{"compound": "Co3Pd", "space_group": "Imm2", "method": "DFT (PBEsol)", "DOS near EF (about ±0.2 eV) [states/eV per atom]": 0.909, "average vF [10⁵ m/s]": 3.362, "spin polarisation near the Fermi level [%]": -68.80, "maximum atom-resolved spin moment [Bohr magnetons]": 1.738}
{"compound": "tetragonal rutile VO₂", "system": "two-up, two-down spin sequence", "method": "DFT (PBEsol)", "magnetization M [μB/atom]": 0.00}
{"compound": "C12H8N2Te4", "space_group": "P-1", "system": "+1% biaxial strain in the (001) plane", "method": "r2SCAN+D3(BJ)", "average volume per atom [A^3/atom]": 13.1}
{"compound": "lanthanum tungsten oxide LaWO₄", "space_group": "C2/c", "system": "(010) plane strained biaxially by -1%", "method": "SevenNet-0 (machine-learned potential)", "average volume per atom [A^3/atom]": 14.1}
{"compound": "calcium lead telluride CaPb₂Te₃", "space_group": "Immm", "method": "PET-MAD-S 1.6 (machine-learned potential)", "average volume per atom [A^3/atom]": 34.2}
{"compound": "lutetium iron cobalt carbide LuFe₂CoC", "space_group": "P4/mmm", "method": "DFT (PBEsol)", "remark": "doubtful: two programs disagree under PBEsol", "DOS near EF (about ±0.2 eV) [states/eV per atom]": 0.950}
{"compound": "intermetallic BaCaPb", "space_group": "P4/nmm", "method": "HISS", "softest optical mode frequency at q = 0 (negative if unstable) [1/cm]": 48.23}
{"compound": "C₅FeO₅", "space_group": "C2/c", "system": "under 6 GPa pressure", "method": "HSE06+D3", "average volume per atom [A^3/atom]": 12.2, "lab value": "C5FeO5 (C2/c) at ambient pressure: volume 16.01 Å³/atom (diffraction)"}
{"compound": "alpha-cristobalite SiO₂", "space_group": "P4₁2₁2", "method": "SCAN", "remark": "doubtful: it includes the strain energy of another functional's geometry", "ΔE (vs. P1 phase) [meV/atom]": -41.46}
{"compound": "intermetallic WAl₃", "space_group": "I4/mmm", "method": "HSE06 hybrid DFT", "DOS near EF (about ±0.2 eV) [states/eV per atom]": 0.498, "average vF [10⁵ m/s]": 5.781}
{"compound": "Pt5NiAg4", "space_group": "P4/mmm", "system": "on the lattice of Pt5NiZn4", "method": "DFT (PBEsol)", "remark": "doubtful", "spin polarisation near the Fermi level [%]": -12.62}
{"compound": "silver indium antimonide Ag₈In₃Sb", "space_group": "R3m", "method": "DFT (PBEsol)", "enthalpy of formation [eV per atom]": 0.02}